DFT results

Cd2Hg2Zn4SeS7 (space group Pm), +1.5% shear strain between [010] and [001] by HSE06 -> computed band gap 1.7 eV
WC-type niobium(III) nitride (space group P-6m2), +3% shear strain between [0001] and [11-20] by r²SCAN -> computed band gap 0.0 eV; vs expt.: unstrained NbN (Fm-3m): band gap 0 eV (a metal, no gap)
Ge4NiRu3 (space group Pm) by MACE-MPA-0 (machine-learned potential) -> formation energy -0.3 eV per atom
C6H7N3O3 (space group P2_1/c), -0.8% biaxial strain in the (001) plane by r²SCAN (remark: doubtful) -> hole mass (harmonic mean over directions) 5.522 m_e
Bi3GeHg2PSn (space group P1) by PET-MAD-S 1.6 (machine-learned potential) -> lowest optical phonon at the zone centre (negative if imaginary) 17.23 cm⁻¹
Co4MnTi (space group F-43m), +3% biaxial strain in the (001) plane by PBEsol -> density 7.818 g/cm³, mean distance to the nearest neighbour 2.425 Å, shortest distance from Co to its first shell of neighbours 2.306 Å, longest distance from Co to its first shell of neighbours 2.382 Å, strain normal to the (001) plane -2.756 %
Co3Ni2Ru (space group Amm2) by PBEsol -> volume 11 Å³ per atom
Ge2MoNi3Si2 (space group Amm2) by MS2 -> computed band gap 0.0 eV